Calculated properties

Measurements on unstrained PbO (P4/nmm) find a volume of 19.83 Å³/atom (295 K, diffraction).
Q: What does DFT (LDA) give for α-PbO in P4/nmm (-1% biaxial strain in the (001) plane)?
A: The atomic volume is 18.9 A^3/atom.

Q: What does GFN1-xTB (tight binding) give for MoS₃SeW in P3m1 (+1.5% biaxial strain in the (0001) plane)?
A: The atomic volume is 18.2 A^3/atom.

Task: estimate the DFT-PBE result for Li4BaN2 in I41/amd.
Answer: atomic volume 15.2 A^3/atom

Task: estimate the DFT-PBE result for B2 ErZn in Pm3̄m (+1% uniaxial strain along [110]).
Answer: net magnetic moment μ 1.19 μB per atom